Computed values

HgPbSTe (P3m1, #156) by HSE06 → calculated band gap 0.56 eV
Ni3Sn2Bi2 (Cm), at 3 GPa by PBEsol → calculated band gap 0.00 eV
BiSbSeTe2, ultrathin sheet by PBE → calculated band gap 0.88 eV
anti-Ruddlesden-Popper Ca4P2O, (110) biaxial strain, ε = +1.5% by LDA → calculated band gap 1.10 eV
MoW3Se6Te2 (Pmm2, #25) by HSE06@PBE → calculated band gap 1.16 eV
Ga2In3P4As (R3m, #160), at a pressure of 2 GPa by PBEsol → calculated band gap 0.56 eV
2H-WSe2 (P63/mmc), -1% uniaxial strain along [1-100] by HSE06@PBE → calculated band gap 1.27 eV; vs experiment: unstrained WSe2 (2H, P63/mmc): band gap 1.2 eV
SiO2 (Fddd) by HSE06@PBE → calculated band gap 7.45 eV; vs experiment: SiO2 (amorphous, fused silica): band gap 9.0 eV (298 K)
Fe2MnO4 (Fd-3m, #227) by WC → calculated band gap 0.00 eV; vs experiment: Fe2MnO4 (Fd-3m): band gap 1.5 eV (nanostructure, 6 nm, diffuse reflectance)
Sn2Pb2S3Se (R3m, #160), +5.4% shear deformation between [0001] and [1-100] by PBE → calculated band gap 0.38 eV
Sn2YKO6 (P4/mmm, #123) by PBEsol → calculated band gap 1.48 eV
LiNO3 (R3m, #160) by GW (G₀W₀@PBE) → calculated band gap 6.76 eV
HfP2S6 (Fdd2, #43) by HSE06@PBE → calculated band gap 3.45 eV
AlCuTe2, ultrathin sheet, +6% in-plane uniaxial strain perpendicular to the shortest lattice vector by HSEsol → calculated band gap 1.33 eV
VAsF (Cmmm, #65) by HSE03 → calculated band gap 0.00 eV
In2GaAlS6 (P-6m2), at 1 GPa by PBE → calculated band gap 0.48 eV
BiCuMg (F-43m, #216), lattice parameters set to MgNiBi values by PW91 → calculated band gap 0.00 eV
MnCaSSe (Cm, #8), under uniaxial strain of -1.6% in the [100] direction by AM05 → calculated band gap 0.57 eV
2H-SiGe, under uniaxial strain of -1.2% in the [11-20] direction by revPBE → calculated band gap 0.39 eV; vs experiment: Si0.5Ge0.5 (alloy, amorphous): optical gap 1.45 eV (film, hydrogenated a-Si,Ge:H, about 50 at.% Ge, glow discharge, Tauc plot)
NiLu2SiS6 (P4/mmm, #123), lattice parameters set to La2NiSiS6 values by r2SCAN → calculated band gap 0.00 eV
Mo3WS3Te5 (Pm, #6), (001) biaxial strain, ε = -0.8% by HSE06@PBE → calculated band gap 1.21 eV
AlMoN2 (P3m1, #156) by rSCAN → calculated band gap 0.00 eV
Ti2PbBaO6 (I4mm, #107), (001) biaxial strain, ε = +1.6% by GLLB-SC → calculated band gap 3.49 eV
Ga3As2Sb (Imm2, #44) by PBE0 → calculated band gap 1.69 eV
TiZrHf2O8 (Pm, #6), under uniaxial strain of +1.6% in the [010] direction by B3LYP → calculated band gap 4.90 eV
NiTi3Si4 (Pmc2_1, #26) by rSCAN → calculated band gap 0.00 eV
Zr2LaNaO6 (Fm-3m, #225) by HSE06@PBE (remark: doubtful) → calculated band gap 4.71 eV
In4ZnMgO8 (F-43m, #216) by PBE → calculated band gap 1.66 eV
Mo2VS3Se3 (P3m1, #156) by LDA → calculated band gap 0.00 eV
RbBr (Pm-3m, #221) by LDA (VWN) → calculated band gap 4.12 eV; vs experiment: RbBr (Fm-3m): band gap 7.7 eV (single crystal)
In2AsSb (Pmm2, #25) by r2SCAN → calculated band gap 0.00 eV; vs experiment: InAs0.50Sb0.50 (alloy, zinc blende, F-43m): band gap 0.11 eV (film, 5 K, magneto-infrared transmission)
ε-Ag3Sn (Pmmn), -1.6% biaxial strain in the (001) plane by PBEsol → calculated band gap 0.00 eV; vs experiment: unstrained Ag3Sn (Pmmn): band gap 0 eV (a metal, no gap)